Computed values

r2SCAN predicts that RuZr4Si4 (#12) has a V/N of 17.2 A^3/atom.
PBEsol predicts that Zn12FeMn3 (#229) has a D(E) averaged from about 0.4 eV below to about 0.4 eV above EF of 0.496 states/eV per atom and a spin polarisation near the Fermi level of -14.69 %.
AM05 gives ordered Ba0.5Sr0.5O (#187) (uniaxial strain ε = +1% along [11-20]) a V/N of 18.6 A^3/atom.
r2SCAN gives HfZnO3 (#148) an average electron effective mass of 0.42 m0.
PET-MAD-S 1.6 (machine-learned potential) predicts that TiV4C5 (#166) (at a pressure of 3 GPa) has a V/N of 9.1 A^3/atom.
mBEEF predicts that InS (#58) has an average electron effective mass of 0.41 m0. As measured, it has an electron mass of 0.4 m_e (orthorhombic).
r2SCAN gives GaNaS2 (#122) a calculated energy band gap of 3.24 eV.
HSE06 gives NiAs-type BaO (#194) (at a pressure of 4 GPa) an average electron effective mass of 0.52 m0. As measured, BaO (phase not stated) at ambient pressure has an electron mass of 0.59 m_e (600 K, Hall mobility).
HSE06 predicts that Tl2SeCl4Br2 (I4/mmm) (+1.5% biaxial strain in the (001) plane) has an average electron effective mass of 0.53 m0.
LDA+SOC gives Rn (Im-3m) a V/N of 55.8 A^3/atom.
r2SCAN predicts that In2Er6N (#225) (same cell size and shape as La6In2N) has a magnetization M of 1.73 μB/atom.
r2SCAN gives Cd3ZnSe4 (R3m) a hole conductivity effective mass (directional harmonic mean) of 0.253 m0, a modulus of rigidity (Hill average) of 17.19 GPa, a Hill Young's modulus EH of 46.61 GPa, an elastic modulus C11 of 79.53 GPa and an elastic modulus C12 of 40.48 GPa.
PBEsol predicts that Ga4V5 (#139) has a V/N of 13.9 A^3/atom.
optB88-vdW gives ZnFe2Se4 (C2/m) (remark: doubtful: it includes the strain energy of another functional's geometry) an enthalpy of formation of -0.24 eV/atom.
TM gives Au4Ag2In3 (C2/m) (remark: doubtful: it relaxed to a cell whose proportions differ from the given one's by over 8%) an enthalpy of formation of -0.13 eV/atom.
HSE06 gives K2ZrTiO6 (Cm) (+1.6% uniaxial strain along [100], other dimensions held) a calculated energy band gap of 3.81 eV.
HSE06+D3(BJ) predicts that C2H14F4O5SZr (P-1) (remark: doubtful) has a hole conductivity effective mass (directional harmonic mean) of 8.433 m0.
HSE06 predicts that ZnMg3Cu4Pd (#42) has a D(E) averaged from about 0.2 eV below to about 0.2 eV above EF of 0.254 states/eV per atom.
r2SCAN+rVV10 gives Cr4WTa5 (#123) a V/N of 15.0 A^3/atom.
r2SCAN gives Mn3Fe5 (#139) a magnetization M of 3.05 μB/atom.
PBEsol gives TaFeGa5 (P4/mmm) (-1.5% biaxial strain in the (001) plane) (remark: doubtful: the k-mesh, or the interpolation on it, may be too coarse) a D(E) averaged from about 0.2 eV below to about 0.2 eV above EF of 0.467 states/eV per atom.
r2SCAN predicts that Pt5Cr (#123) ((001) biaxial strain, ε∥ = +1%, ε⊥ = 0) (remark: doubtful: the run may have ended in a false, metastable or unconverged electronic or spin state) has a D(E) averaged from about 0.2 eV below to about 0.2 eV above EF of 1.241 states/eV per atom and a maximum local spin moment of 0.006 μ_B.
r2SCAN predicts that V3NbO10 (#1) (at a pressure of 3 GPa) has a V/N of 12.2 A^3/atom.
HSE06+D3(BJ) predicts that δ-GaSe (#186) has a calculated energy band gap of 1.87 eV. In the lab, GaSe (P63mc) shows a band gap of 2.3 eV (film, 3 layers, 77 K, scanning tunnelling spectroscopy).